Calculated properties

| Compound | Space group | Case | Functional | Remark | Result | experiment |
|---|---|---|---|---|---|---|
| 2H-silver | - | ε = +1% along [0001], all other strain components zero | SCC-DFTB (tight binding) | - | lowest optical-branch frequency at the BZ center (negative for an imaginary mode) 39.36 cm⁻¹ | - |
| trigonal CuSbPCl | P3m1, trigonal | (0001) biaxial strain, ε = -0.75% | PET-MAD-S 1.6+D3(BJ) (machine-learned potential) | - | volume per atom 21 Å³ per atom | - |
| monoclinic MgSn$_{3}$Zn$_{2}$O$_{6}$ | Pm, monoclinic | - | PBE+D3(BJ) | - | minimum distance from O to its nearest neighbors 1.936 Å; longest center-to-vertex distance in the O coordination polyhedron 2.299 Å | - |
| rhombohedral BaFe$_{2}$TiO$_{6}$ | R3, rhombohedral | - | PBEsol | - | volume per atom 12 Å³ per atom | - |
| tetragonal TiCo$_{2}$Al | P4/mmm, tetragonal | uniaxial [001] strain of -4.5% | PBE | - | density of electronic states g(E) within roughly 0.2 eV on either side of the Fermi level 0.547 states/eV per atom; average Fermi velocity 2.948 10⁵ m/s; spin polarization ratio near the Fermi energy 18.78 %; largest single-site spin moment (m$_{max}$) 0.492 Bohr magnetons | unstrained TiCo2Al (Fm-3m): ordered moment = 0.35 μB (for Co) |
| tetragonal GeSi$_{5}$ | I$\bar{4}$m2, tetragonal | - | Tersoff (force field) | - | lowest optical-branch frequency at the BZ center (negative for an imaginary mode) 166.9 cm⁻¹ | - |
| In4Sb3P | P-43m | - | optB88-vdW | - | volume per atom 34 Å³ per atom | - |
| cubic TiOsTe | F$\bar{4}$3m, cubic | - | PBEsol | - | G$_{Hill}$ 65.54 GPa; Young's modulus (Voigt–Reuss–Hill average) 174.9 GPa; elastic stiffness c11 259.9 GPa; elastic stiffness c12 134.1 GPa; elastic stiffness c44 67.38 GPa | - |
| orthorhombic AuCuSn$_{8}$ | C222, orthorhombic | uniaxial [010] strain of +1% | PBE | doubtful: the k-mesh, or the interpolation on it, may be too coarse | elastic strain energy 0.373 meV per atom; uniaxial stress σ (positive in tension) 0.255 GPa | - |
| rhombohedral In$_{2}$Al$_{3}$PSb$_{4}$ | R3m, rhombohedral | - | PBE | doubtful | density of electronic states g(E) within roughly 0.2 eV on either side of the Fermi level 0.038 states/eV per atom | - |
| orthorhombic MgLi$_{2}$SiS$_{4}$ | Pmn2$_{1}$, orthorhombic | - | PBE | - | volumetric mass density 1.969 g/cm3; avg. NN distance r$_{NN}$ 2.247 Å; lattice parameter a 7.609 Å; b-axis lattice constant 6.856 Å; unit-cell parameter c 6.289 Å; avg. NN distance at the Li site (4 neighbors) 2.438 Å | - |
| tetragonal FeNiB$_{2}$ | I$\bar{4}$m2, tetragonal | +3.6% equibiaxial strain in (100), other strain components zero | PBE | - | avg. NN distance r$_{NN}$ 2.005 Å; minimum distance from B to its nearest neighbors 1.810 Å; longest center-to-vertex distance in the B coordination polyhedron 1.847 Å | - |